First-principles data

| compound | symmetry | system | functional | remark | result | experiment |
|---|---|---|---|---|---|---|
| lutetium hafnium oxide (Lu2Hf2O7) | C2/m | - | DFT (r2SCAN) | - | volume per atom 15.6 Å³/atom | - |
| Re3S3SeTe2 | Cm | - | TM | doubtful: it includes the strain energy of another functional's geometry | formation energy from the elements -0.21 eV/atom | - |
| Ba2YNbO6 | Fm-3m | +1.6% biaxial strain in the (001) plane | DFT (r2SCAN) | without LO-TO splitting | maximum zone-center phonon frequency (no LO-TO splitting) 788 cm^-1 | unstrained Ba2YNbO6 (Fm-3m): highest zone-centre phonon 806 cm⁻¹ (powder, Raman) |
| BaSrCrNbO6 | F-43m | in the ferromagnetic phase | DD-RSH-CAM | - | magnetization M 0.30 Bohr magnetons per atom | - |
| cubic NaNbO3 | - | - | PBEsol+U | doubtful | hole conductivity effective mass (directional harmonic mean) 1.591 m₀ | - |
| C10H8Br2Fe | P21 | at 4 GPa | PET-OMat-S+D3(BJ) (machine-learned potential) | - | lowest ω_opt(Γ) (< 0 if imaginary) 51.84 cm^-1 | - |
| intermetallic V4CrMn | P4/mmm | +2.4% equibiaxial strain in (100), other strain components zero | DFT (r2SCAN) | - | average nearest-neighbour interatomic distance 2.521 Å; min. Cr–1NN distance 2.528 Å; maximum first-shell bond length around chromium 2.528 Å | - |
| SiC | P3m1 | - | MACE-MPA-0 (machine-learned potential) | - | volume per atom 10.6 Å³/atom | SiC (R3m): volume 10.35 Å³/atom (diffraction) |
| intermetallic Ru2Mn | P-3m1 | in the unit cell of Fe2Mn | DFT-PBEsol | - | mean density of states in a window of roughly ±0.2 eV centred on EF 1.285 states/eV per atom; average electron speed at the Fermi level 3.423 10⁵ m/s; spin polarization near the Fermi level 41.21 %; largest local spin magnetic moment μ_spin 1.375 Bohr magnetons; magnetocrystalline anisotropy energy E_MCA (positive favors an easy axis) -0.080 meV per atom; uniaxial magnetocrystalline anisotropy constant Ku (positive for easy axis) -1.201 MJ/m³ | - |
| POCl3 | Pmn2_1 | - | HSE06+D3 | - | calculated minimum direct band gap 6.497 eV | - |
| C8H9NSe | P-1 | P = 1 GPa | HSE06+D3(BJ) | - | calculated minimum direct band gap 2.910 eV | - |
| WSi2 | Pnma | +1.6% biaxial strain in the (001) plane | DFT-PBEsol | - | volume per atom 14.4 Å³/atom | unstrained WSi2 (I4/mmm): volume 13.48 Å³/atom (diffraction) |